DFT results

## Cu₂Al₃ (space group P3̄m1, no. 164), (101̄0) surface plane, 3.6 Å thick layer
PBE+D3(BJ) results
remark: doubtful: it includes the strain energy of another functional's geometry
surface energy σ: 1.90 J/m2

## TiCrSb2 (space group P-3m1), (10-10) surface, 10.5 Å film
PBEsol results
workfunction: 4.78 eV

## Mo3WO12 (space group P1)
mBJ results
electron effective mass m*: 1.05 m_e

## GdPt₃ (space group Pm3̄m, no. 221)
r²SCAN results
density of states within about 0.2 eV of the Fermi energy: 0.642 states/eV per atom
average Fermi velocity: 4.276 10⁵ m/s
degree of spin polarisation around EF: 0.78 %
largest single-site spin moment (m_max): 7.005 Bohr magnetons

## TiVSi₄ (space group P2₁/m, no. 11), Mo_V, 1 of 4 replaced
r²SCAN results
remark: doubtful: it includes the strain energy of another functional's geometry
ΔE_sub: 0.54 eV

## Y₂Ti₂GeSi (space group P4mm, no. 99), V_Ti⁰, relative to the pure elements, supercell of 24 atoms
LDA results
E_form: 2.62 eV

## bcc Ba
PBEsol results
K0: 9 GPa
expt.: bulk modulus 9.3 GPa (quoted experiment)

## IrCoAl2 (space group Fm-3m), (110) surface, 4.1 Å film
LDA results
remark: doubtful: it includes the strain energy of another functional's geometry
surface energy σ: 2.74 J/m2

## HfTi₃N₄ (space group C2/m, no. 12), (010) surface plane, 7.7 Å thick layer
r²SCAN results
density of states within about 0.2 eV of the Fermi energy: 0.514 states/eV per atom

## GaBS₂ (space group P6̄m2, no. 187), V_B⁰, relative to the pure elements, supercell of 32 atoms
rev-vdW-DF2 results
E_form: 2.59 eV

## Sc₂InGaO₆ (space group P3̄m1, no. 164), (101̄0) surface plane, 11.7 Å thick layer
HSE06 results
ionization potential (IP): 6.33 eV

## Ge₂SSe (space group P2₁/m, no. 11), nanosheet, 3 layers thick
PBE results
EA: 3.57 eV

## ZrTi₂N₂O (space group I4mm, no. 107), (110) surface plane, 4.4 Å thick layer
PBE results
density of states within about 0.2 eV of the Fermi energy: 0.586 states/eV per atom

## B3 ZnO
PBEsol results
Voigt–Reuss–Hill shear modulus: 39.80 GPa
modulus of elasticity (Hill average): 109.4 GPa
c11: 171.1 GPa
c12: 132.2 GPa
c44: 64.00 GPa
expt.: ZnO (P63mc): Young's modulus 123 GPa; ZnO (wurtzite, P63mc): shear modulus 46 GPa (Voigt average from measured single-crystal stiffnesses)

## CaZnF₄ (space group Cmmm, no. 65)
PBEsol results
atomic volume: 13.5 Å³ per atom
expt.: CaZnF4 (I41/a): volume 13.00 Å³/atom (diffraction)

## In₂TeS₂ (space group Cc, no. 9)
r²SCAN+SOC results
ΔHf: -0.62 eV per atom

## GeSi₂O₆ (space group C2, no. 5)
PBE0@PBE results
calculated bandgap: 7.57 eV

## SbPO₄ (space group P2₁/m, no. 11)
HSE06@PBE results
calculated bandgap: 4.93 eV

## ZnSiSb₂ (space group R3m, no. 160), Si_Sb⁰ (next to 1 Si and 3 Zn), 28 atoms/cell
PBE results
density of states within about 0.4 eV of the Fermi energy: 0.251 states/eV per atom

## LiPtF6 (space group R-3), Sb substituting for Pt, 1 in 4
revTPSS results
remark: doubtful
density of states within about 0.4 eV of the Fermi energy: 0.471 states/eV per atom

## MoSTe (space group R3m, no. 160), nanosheet, number of layers: 1
PBE+D3(BJ) results
cleavage energy Ecl: 0.69 J/m2

## NiAs2O6 (space group P-31m), neutral Ni interstitial, 27-atom cell
PBE+U results
remark: doubtful: the moment doesn't fit the electron count, so bands are partly filled on this k-mesh
total spin moment ms of the cell: 6.656 Bohr magnetons
largest single-site spin moment (m_max): 1.701 Bohr magnetons

## quartz-type GeO₂, (0001) surface plane, 5.8 Å thick layer
SevenNet-0 (machine-learned potential) results
surface energy σ: 1.55 J/m2

## InBPSb (space group P3m1, no. 156)
PBEsol results
atomic volume: 21.5 Å³ per atom